Formula  Symmetry  System  experiment  Theory  Remark  Calculated direct gap Eg,dir [eV]
rhombohedral BeHgS₂  R3m  -  -  HSE06@PBE  -  1.874
rock salt NaCl  Fm-3m  -  band gap 9.0 eV  GW (G₀W₀@PBE)  -  8.118
tetragonal CuInSe₂ (copper indium diselenide)  I-42d  using the CuInS₂ cell parameters  unstrained CuInSe2 (I-42d): band gap 1.04 eV (298 K)  GGA-PBEsol  doubtful: the gap is so narrow that the bands may be crossed or inverted  0.023
trigonal MgGeN₂ (magnesium germanium nitride)  P3m1  (0001) plane strained biaxially by -3%  MgGeN2 (Pna21): band gap 4.28 eV (film, optical transmittance)  PBE+D3  -  0.367
NaCl-type lithium bromide  -  -  band gap 7.95 eV (NaCl structure)  GGA-PBEsol  -  4.987
Si2N2O  Cmc21  -  -  PBE0  -  7.280
FeAs2  Pnnm  +1.5% uniaxial strain along [100]  -  GW (G₀W₀@PBEsol)  -  0.613
tetragonal GaBP₂  P-4m2  ε_biax = -1.5% in the (001) plane, all other strains zero  -  DFT-LDA  -  0.666
zinc-blende InP  F-43m  -2.4% uniaxial strain along [111]  unstrained InP (cubic (-43m), F-43m): band gap 1.35 eV  GW (G₀W₀@PBE)  -  1.095
rock salt strontia  Fm-3m  ε_biax = +2.25% in the (001) plane, all other strains zero  unstrained SrO (NaCl structure, Fm-3m): smallest direct gap 5.79 eV (2 K, at X)  HSE06@PBE  -  5.092
greenockite (cadmium(II) sulfide)  -  -  band gap 2.4 eV (greenockite)  HSE  -  2.275
antifluorite rubidium telluride  Fm-3m  -  -  HSE  -  2.804